Simulation summary

According to DFT-HSE06, a thin (100)-oriented layer of Co3 Fe1 Sc4 (approx. thickness: 9 Å, orientation: {110} (parent cubic basis), substitution: Ir for outermost Co) has a net magnetic moment μ of 0.29 Bohr magnetons per atom. At the DFT-HSE06 level, the (010) surface of AgCoF4 (Cmmm) (10.9 Å film) (remark: not the ground state) shows a net magnetic moment μ of 0.67 Bohr magnetons per atom. At the HSE12s level, ordered PuSb0.75P0.25 (Pm-3m) shows a net magnetic moment μ of 2.51 Bohr magnetons per atom. According to HSE12, LiTiSi2O6 (C2/c) has a net magnetic moment μ of 0.10 Bohr magnetons per atom. According to rVV10, monoclinic vanadium(IV) telluride has a net magnetic moment μ of 0.01 Bohr magnetons per atom. According to MS-B86bl, the (100) surface of YFe4Si2 (P42/mnm) (7.0 Å film) has a net magnetic moment μ of 0.72 Bohr magnetons per atom. According to DFT-PBEsol, C1 Co2 In1 Ru1 (Cmmm) has a net magnetic moment μ of 0.20 Bohr magnetons per atom. According to HISS, the (100) surface of Sr2NiO3Cl (P4/nmm) (3.8 Å film) has a net magnetic moment μ of 0.14 Bohr magnetons per atom. At the BEEF-vdW level, Ag1 Cu2 Ru1 (P3m1) (remark: doubtful) shows a net magnetic moment μ of 0.12 Bohr magnetons per atom. At the DFT-PBEsol level, the (010) surface of V3S4 (C2/m) (6.4 Å film) (remark: not the ground state; doubtful: this method may have relaxed the cell to another structure than the given one) shows a net magnetic moment μ of 0.24 Bohr magnetons per atom. According to DFT-HSE06, the (101) surface of FeIr4Zn (P4/mmm) (10.5 Å film) (remark: not the ground state) has a net magnetic moment μ of 0.55 Bohr magnetons per atom. According to DFT-r2SCAN, the (110) Co5 Cu1 Ga4 surface (P4/mmm) (8.0-Å-thick slab) has a net magnetic moment μ of 0.69 Bohr magnetons per atom. According to r2SCAN+rVV10, CoNiCu3 (Imm2) has a net magnetic moment μ of 0.49 Bohr magnetons per atom. According to DFT-HSE06, the (111) Co8 N1 surface (Fm-3m) (16.4-Å-thick slab) (remark: doubtful: the cells may be in different spin or electronic states, so their differences needn't come from the stated change) has a net magnetic moment μ of 1.63 Bohr magnetons per atom. According to r2SCAN+rVV10, the (101) iron diindium tetraselenide surface (I-42m) (10.3-Å-thick slab) has a net magnetic moment μ of 0.57 Bohr magnetons per atom. According to DFT-r2SCAN, Cu1 Sb2 Sm1 (P4/nmm) has a net magnetic moment μ of 1.39 Bohr magnetons per atom. According to DFT-PBEsol, the (11-20) Bi1 Ir2 O6 surface (P-31m) (5.3-Å-thick slab) (remark: not the ground state) has a net magnetic moment μ of 0.00 Bohr magnetons per atom. According to HSEsol, Ag8 Ti1 (I4/mmm) (remark: doubtful: the run may have ended in a false, metastable or unconverged electronic or spin state) has a net magnetic moment μ of 0.20 Bohr magnetons per atom. At the DFT-r2SCAN level, the (10-11) Cu2 Ni3 surface (R-3m) (4.3-Å-thick slab) shows a net magnetic moment μ of 0.47 Bohr magnetons per atom. At the mBEEF level, CaMnAsH (P4/nmm) shows a net magnetic moment μ of 0.57 Bohr magnetons per atom. At the DFT-r2SCAN level, CoFePtNi (P2/m) shows a net magnetic moment μ of 1.55 Bohr magnetons per atom. Experimentally, Fe0.25Co0.25Ni0.25Pt0.25 (alloy, Fm-3m) has a saturation moment per atom of 1.464 μB (magnetization isotherm at 50 K). At the DFT-r2SCAN level, the (100) Ni8 Ti1 surface (I4/mmm) (14.9-Å-thick slab) shows a net magnetic moment μ of 0.43 Bohr magnetons per atom. At the BEEF-vdW level, Fe5Pt2Ni5 (C2/m) shows a net magnetic moment μ of 1.44 Bohr magnetons per atom. At the DFT-PBEsol level, U4ReOsAl6 (P-3m1) shows a net magnetic moment μ of 0.68 Bohr magnetons per atom. At the DFT-r2SCAN level, the (111) Co3 V1 surface (Pm-3m) (4.0-Å-thick slab) (remark: doubtful) shows a net magnetic moment μ of 0.55 Bohr magnetons per atom. At the r2SCAN+SOC level, Cr1 Ir3 (Pm-3m) shows a net magnetic moment μ of 0.35 Bohr magnetons per atom. At the AM05+U level, I6 Mn1 Rb2 (Fm-3m) shows a net magnetic moment μ of 0.40 Bohr magnetons per atom. According to DFT-HSE06, Co1 Fe4 Mn2 Ni1 Pd4 (Pmm2) has a net magnetic moment μ of 2.06 Bohr magnetons per atom. At the MGGAC level, VGeO4 (I41md) shows a net magnetic moment μ of 0.17 Bohr magnetons per atom. According to EV93, Br6 Cs2 Mn1 (Fm-3m) has a net magnetic moment μ of 0.33 Bohr magnetons per atom. According to DFT (LDA), the (11-20) Co2 Fe1 Ni2 surface (R3m) (4.9-Å-thick slab) has a net magnetic moment μ of 1.54 Bohr magnetons per atom. At the DFT (LDA) level, a (100) film of CrCo5 (about 7 Å thick ({110} on the underlying cubic axes), with Rh for the outermost Co) (remark: doubtful) shows a net magnetic moment μ of 0.40 Bohr magnetons per atom.